Calculated properties

YCuO3 [Pbcm] by GW (G0W0 from r2SCAN) → QP renormalization factor Z_VBM 0.70, quasiparticle weight at the conduction band minimum 0.68
Ce3AgS6 [Cmc2_1] by DFT (r2SCAN) → conduction-band density-of-states effective mass 20 m_e, electron effective density of states (Nc) at room temperature 2.2e+21 cm^-3, energy distance to the next-lowest conduction band with the same spin orientation 0.11 eV, density of states effective mass of holes 23 m_e, effective density of states in the valence band at room temperature 2.8e+21 cm^-3, ΔE to next VB (same spin) 0.44 eV
Sr4GeTe5 [I4] by r2SCAN+rVV10 → m_h* (ab plane) 1.1 m_e, m*_h,∥c 0.77 m_e
La2Au4AlGe3 [P-4m2] by DFT (r2SCAN) → Bader volume averaged over La sites 22.3 Å3, Bader volume averaged over Au sites 25.3 Å3, Bader volume averaged over Al sites 9.3 Å3, Bader volume averaged over Ge sites 17.9 Å3
SnGeS2 [Pmc2_1] by r2SCAN+rVV10 → energy above the ground-state hull 20 meV atom⁻¹, atomization energy per atom 3.81 eV/atom, volumetric mass density 4.68 g/cm3, formation energy with SOC -0.388 eV/atom
AuO [P21/c] by DFT (r2SCAN) → closest Au–O contact distance 2.01 Å
Ba3SrCa2Te6 [C2/m] by r2SCAN+rVV10 → band-gap shift per unit pressure -67.7 meV/GPa, calculated hydrostatic deformation potential of the gap (dE_g/dlnV) 2.42 eV, calculated dE_g^dir/d ln V 2.20 eV, bulk modulus of elasticity 35.7 GPa
Ti4O7 [C2/m] by hybrid DFT (HSE06) → calculated band-gap energy 2.23 eV [measured: Ti4O7 (phase not stated): optical gap = 0.25 eV (low-temperature phase, approximate, optical absorption onset)]
RbK2AlAs2 [Ibam] by r2SCAN with spin–orbit coupling → magnitude of the valence-band spin splitting 0.00 meV, k-linear spin-splitting coefficient of the valence band 0.00 eV Å, conduction-band spin splitting 0.00 meV, conduction-band spin-splitting constant α 0.00 eV Å
Cr4GeTe8 [F-43m] by r2SCAN+rVV10 → bulk modulus 41 GPa
CuNiS2 [I-42d] by DFT (r2SCAN) → unscreened plasma energy of the conduction electrons 1.98 eV, unscreened plasma energy (minimum over polarisation directions) 1.67 eV, lowest bulk plasmon energy 3.40 eV, spectral width of the transmission window above the plasmon 0.00 eV, −ε_1/ε_2 at 633 nm 1.7, α_s (opaque sample) 35 %
Mg2PtAl [P6_3/mmc] by DFT (r2SCAN) → bulk modulus 97 GPa
NbPd4Au [C2/m] by DFT (r2SCAN) → unscreened plasma energy of the conduction electrons 3.78 eV, unscreened plasma energy (minimum over polarisation directions) 3.45 eV, −ε_1/ε_2 at 633 nm 0.01, α_s (opaque sample) 37 %, T_lum (film thickness 10 nm) 16 %, hyperbolic bandwidth 0.00 eV
La4GaSeS2 [P2/m] by r2SCAN+rVV10 → hyperbolic bandwidth 0.00 eV, mean imaginary part of the interband dielectric function from 800 to 2500 nm 21
C4H12Br4Se2Te [P2_1/c] by r2SCAN+rVV10 → average volume per atom 15.4 Å³ per atom [measured: volume = 15.49 Å³/atom (100 K, diffraction)]
FeCo2Pt [I4/mmm] by DFT (r2SCAN) → lightness (L*) 84, redness (a*) 1, b* 3, CIELAB chroma C* 3
Ti2FeCo3 [R-3m] by DFT (r2SCAN) → number of electrons in occupied 3d states per Ti atom 2.9, mean energy of the filled titanium 3d states measured from the Fermi level -2.15 eV, number of electrons in occupied 3d states per Fe atom 6.7, mean energy of the filled iron 3d states measured from the Fermi level -3.09 eV, number of electrons in occupied 3d states per Co atom 7.8, mean energy of the filled cobalt 3d states measured from the Fermi level -2.81 eV
NiAlSi [R-3m] by DFT (r2SCAN) → Ni 3d projected DOS at the Fermi level (states/eV per Ni atom) 0.20, Al 3p projected DOS at the Fermi level (states/eV per Al atom) 0.31, Si 3p projected DOS at the Fermi level (states/eV per Si atom) 0.22
HoIr2Si2 [I4/mmm] by DFT (r2SCAN) → resistivity × MFP, worst axis 20.5 ×10⁻¹⁶ Ω m²
Hf2TiSe4 [C2/m] by DFT (r2SCAN) → density of states at the Fermi level 0.38 per eV per atom
Na4CrO4 [P-1] by r2SCAN+U shifted to the HSE06 gap → long-wavelength index of refraction 1.70, high-frequency dielectric constant 2.87, real refractive index (589 nm) 1.74, long-wavelength Δn 0.040, Δn at 589 nm 0.046, Abbe number (ν_d) 22
La5CoSi2 [Pbam] by DFT (r2SCAN) → average volume per atom 28.1 Å³ per atom
Sr3US7 [Imm2] by r2SCAN+rVV10 → site-projected magnetic moment of U 1.88 μB
CdInO(AsO4) [C2/c] by DFT (r2SCAN) → E(VB) − E(VB−1) 0.05 eV